Simulation summary

r2SCAN gives the (100) surface of CdSb2 (space group Pna21) (11.3 Å film) a calculated band gap of 1.03 eV.

HSEsol gives neutral selenium on the molybdenum site (Se(Mo)) (next to 6 Te) in hexagonal MoSeTe (space group P-6m2, no. 187) (24-atom cell) a calculated gap between filled and empty levels of 0.000 eV.

optB88-vdW gives the (100) surface plane of orthorhombic MgZnF4 (space group Cmmm, no. 65) (6.5 Å film) an electron affinity of 4.97 eV.

PBE+D3(BJ) predicts that monoclinic In2TeSe (space group Cm, no. 8) has a lattice constant a of 17.22 Å, a lattice constant b of 4.195 Å, a lattice constant c of 13.03 Å, a density of 5.600 g/cm³, a mean distance to the nearest neighbour of 2.727 Å and a β of the conventional cell of 124.5 °.

PBEsol predicts that the (100) surface plane of orthorhombic silver copper sulfide (space group Cmcm, no. 63) (5.8 Å film) has an ionization energy of 5.45 eV.

PBE gives L12 Ag3In (remark: doubtful) a density of states within about 0.4 eV of the Fermi level of 0.326 states/eV per atom.

PBE0@PBE predicts that a nanosheet of Bi3SbTe6 has a calculated band gap of 1.84 eV.

PBE predicts that the (0001) surface of hcp Sc (space group P63/mmc) (5.1 Å film) has a density of states within about 0.2 eV of the Fermi level of 2.784 states/eV per atom.

PBE gives cubic LiCrRu2 (space group Fm-3m, no. 225) a volume of 12.3 Å³ per atom.

LDA gives hexagonal LiGaGe (space group P6_3mc, no. 186) (remark: doubtful) a density of states within about 0.2 eV of the Fermi level of 0.075 states/eV per atom.

LDA predicts that orthorhombic PdNiGe2 (space group Pmn2_1, no. 31) has a density of states within about 0.2 eV of the Fermi level of 0.308 states/eV per atom.

PET-OMat-S (machine-learned potential) predicts that MgAg (space group R-3m) has a volume of 19.1 Å³ per atom. In the lab, MgAg (Pm-3m) shows a volume of 16.85 Å³/atom (diffraction).

HSE06@PBE gives the (10-10) surface plane of wurtzite aluminum antimonide (space group P6_3mc, no. 186) (15.1 Å film) a calculated smallest direct gap of 1.633 eV. As measured, bulk AlSb (zincblende, F-43m) has a smallest direct gap of 2.22 eV.

r2SCAN gives a neutral indium vacancy (V(In)) in cubic GaIn3N4 (space group P-43m, no. 215) (32-atom cell) a net spin moment of the cell of 3 μB and a largest spin moment on one atom of 0.520 μB.

AM05 predicts that the (001) surface of Ni3Al4 (space group C2/m) (4.6 Å film) has a work function of 4.13 eV.

revPBE gives tetragonal La2Bi (space group I4/mmm, no. 139) a density of states within about 0.4 eV of the Fermi level of 1.195 states/eV per atom.